## TaCo2Cu [P4/mmm]
GGA-PBEsol results
remark: without LO-TO splitting
top zone-centre optical mode: 268 1/cm

## YSi2 (yttrium disilicide) [I4/mmm]
r²SCAN results
remark: without LO-TO splitting
top zone-centre optical mode: 524 1/cm

## ordered Mg0.25Hg0.75Se0.25Te0.75 [R3m], (0001) biaxial strain, ε = +0.8%
PET-OMat-S (machine-learned potential) results
remark: without LO-TO splitting
top zone-centre optical mode: 246 1/cm

## ordered Mg0.5Zn0.5S [I-42d], uniaxially strained by +1% along [110]
HISS results
remark: without LO-TO splitting
top zone-centre optical mode: 357 1/cm

## ordered TiPtNiIn0.5Al0.5 [P-4m2], at 6 GPa
MACE-MPA-0 (machine-learned potential) results
remark: without LO-TO splitting
top zone-centre optical mode: 340 1/cm

## Mn2RhB2 [Cmmm], applied [010]–[001] shear of +3%
SevenNet-0 (machine-learned potential) results
remark: without LO-TO splitting
top zone-centre optical mode: 606 1/cm

## Ti2RuCu [Fm-3m]
BEEF-vdW results
remark: without LO-TO splitting
top zone-centre optical mode: 243 1/cm

## Ti4Co3Cu [Pmmm], +1.5% shear strain between [100] and [010]
GGA-PBEsol results
remark: without LO-TO splitting
top zone-centre optical mode: 305 1/cm

## ScZr2Zn [I-4m2]
PET-OMAD-S (machine-learned potential) results
remark: without LO-TO splitting
top zone-centre optical mode: 232 1/cm

## Li2YO6I [R-3]
r²SCAN results
remark: without LO-TO splitting
top zone-centre optical mode: 763 1/cm

## Ga2AlBAs4 [P3m1], using the Ga2AlBP4 cell parameters
HSE results
remark: without LO-TO splitting
top zone-centre optical mode: 698 1/cm

## Al5P4As [I-4]
r²SCAN results
remark: without LO-TO splitting
top zone-centre optical mode: 437 1/cm

## ordered Cd0.75Hg0.25SbAs [R3m], (0001) biaxial strain, ε = +4.5%
r²SCAN results
remark: without LO-TO splitting
top zone-centre optical mode: 159 1/cm

## Ba2AgCuBi2 [P-6m2]
GGA-PBEsol results
remark: without LO-TO splitting
top zone-centre optical mode: 148 1/cm

## BaTiNb2O8 [P-3m1]
GGA-PBEsol results
remark: without LO-TO splitting
top zone-centre optical mode: 946 1/cm

## BeZn5SSe5 [Pm]
GGA-PBEsol results
remark: without LO-TO splitting
top zone-centre optical mode: 479 1/cm

## GeF4 (germanium(IV) fluoride) [I-43m], at 3 GPa
rVV10 results
remark: without LO-TO splitting
top zone-centre optical mode: 709 1/cm

## Al2HfO5 [C2/c]
GGA-PBEsol results
remark: without LO-TO splitting
top zone-centre optical mode: 798 1/cm

## GeBi2Se4 [R-3m], at 1.5 GPa
GFN1-xTB (tight binding) results
remark: without LO-TO splitting
top zone-centre optical mode: 214 1/cm

## ordered GaP0.5Sb0.5 [R3m]
MACE-MPA-0 (machine-learned potential) results
remark: without LO-TO splitting
top zone-centre optical mode: 353 1/cm

## Ti6Ga2C [P4/mmm], +2% uniaxial strain along [001], other dimensions held
r²SCAN results
remark: without LO-TO splitting
top zone-centre optical mode: 702 1/cm

## Ag3TaSSe3 [R3m]
rev-vdW-DF2 results
remark: without LO-TO splitting
top zone-centre optical mode: 368 1/cm

## La6As2SbBi3 [C2/m], at 6 GPa
GGA-PBEsol results
remark: without LO-TO splitting
top zone-centre optical mode: 170 1/cm

## β-cristobalite silicon dioxide [I-42d], applied [110]–[001] shear of +3%
N12 results
remark: without LO-TO splitting
top zone-centre optical mode: 1188 1/cm
experimental value: unstrained SiO2 (rutile (stishovite), P42/mnm): highest zone-centre phonon 967 cm⁻¹ (Raman scattering)